* titanium dioxide(B), +2.4% biaxial strain in (010), no Poisson relaxation: PBEsol strain energy per atom 16.75 meV per atom, mean biaxial stress (tension positive) 9.311 GPa
* zinc-blende indium nitride: PBE0 computed electronic band gap 1.05 eV [measured: band gap 0.61 eV (zincblende, direct)]
* Pt1 Sn3 Te8 (P-3m1): rVV10 enthalpy of formation -0.17 eV per atom
* TaP (P63/mmc), at 7.5 GPa: PBE lattice parameter a 3.246 Å, unit-cell edge length c 6.698 Å, crystal density 11.51 g/cm3, mean NN distance 2.513 Å, shortest P–neighbor distance in the first coordination shell 2.513 Å, first-shell P bond distance (max.) 2.513 Å [measured: TaP (tetragonal, I41md) at ambient pressure: density 11.15 g/cm³ (theoretical density)]
* ordered Sn0.5Ge0.5 (P63mc): LDA (remark: without LO-TO splitting) top zone-centre optical mode 241 cm-1
* matlockite-type bismuth oxyiodide, under biaxial strain of -0.8% in the (001) plane: HSE06@PBE computed electronic band gap 2.43 eV [measured: unstrained BiOI (P4/nmm): band gap 1.89 eV]
* LiAuF6 (R-3), -0.8% biaxial strain in the (0001) plane: HSE06@PBE computed minimum vertical band gap 4.400 eV
* Co3 Cu2 (P3m1), under biaxial strain of +2% in the (0001) plane: PET-OMat-S (machine-learned potential) strain energy per atom 9.336 meV per atom, mean biaxial stress (tension positive) 6.435 GPa
* Sb4S2TeSeI4 (Pm), +1.2% shear strain between [010] and [100]: PBE+D4 computed electronic band gap 1.07 eV
* AgHF2 (silver bifluoride) (R-3m): PBEsol lowest ω_opt(Γ) (< 0 if imaginary) 108.2 cm-1, mean electronic dielectric constant ε∞ 2.477
* CsCl-type rhodium aluminide: PBE average band velocity magnitude at EF 5.114 10⁵ m/s
* theta-Ga2Cu: PBEsol enthalpy of formation 0.01 eV per atom
* ordered Ba2Sb0.5As0.25P0.25 (Amm2): PBEsol+D3(BJ) (remark: doubtful: it includes the strain energy of another functional's geometry) enthalpy of formation -0.82 eV per atom
* CuAu-I ordered In0.5Ga0.5As, +1% strain applied along the [110] axis: PBE strain energy per atom 0.437 meV per atom, uniaxial stress σ (positive in tension) 0.534 GPa
* cubic scandium fluoride: revPBE (remark: without LO-TO splitting) top zone-centre optical mode 406 cm-1 [measured: highest zone-centre phonon 520 cm⁻¹ (powder, infrared absorption band)]
* half-Heusler TaFeSb (F-43m), +3% strain along [110], no Poisson relaxation: LDA me* 0.34 mₑ
* HfP (hafnium phosphide) (P63/mmc): LDA N(E) within ~0.2 eV of EF 0.552 states/eV per atom, average band velocity magnitude at EF 4.351 10⁵ m/s
* Cr1 Ge2 Mo1 Te6, freestanding sheet, uniaxial ΔL/L0 = +2% along the in-plane direction orthogonal to a shortest lattice vector: HSE06 magnetic moment per atom 0.60 Bohr magnetons per atom
* β-quartz silica, -4.5% strain applied along the [1-100] axis: PET-OMAD-S (machine-learned potential) strain energy per atom 9.892 meV per atom, uniaxial stress σ (positive in tension) -4.881 GPa
* Fe3 Mn1 Pt4 (I4/mmm): PBE (remark: not the ground state) crystal density 14.69 g/cm3, mean NN distance 2.700 Å, lattice parameter a 5.499 Å, unit-cell edge length c 7.497 Å, ⟨d⟩ from the Pt site to its 12 NNs 2.717 Å
* C1 Ge1 Sn2 (P-4m2), +2% biaxial strain in (001), no Poisson relaxation: PET-OMat-S (machine-learned potential) strain energy per atom 8.208 meV per atom, mean biaxial stress (tension positive) 2.868 GPa
* As2 Ba1 Ir1 Mn1 (I-4m2): LDA (remark: doubtful: it relaxed to a cell whose proportions differ from the given one's by over 8%) enthalpy of formation -0.60 eV per atom
* Ba1 Ca1 O4 V1 (I4mm), under biaxial strain of -1.5% in the (100) plane: PBE magnetic moment per atom 0.12 Bohr magnetons per atom
* Fe1 Mn1 Ni6 (P4/mmm), under biaxial strain of -0.8% in the (001) plane: MEAM (force field) strain energy per atom 1.145 meV per atom, mean biaxial stress (tension positive) -2.065 GPa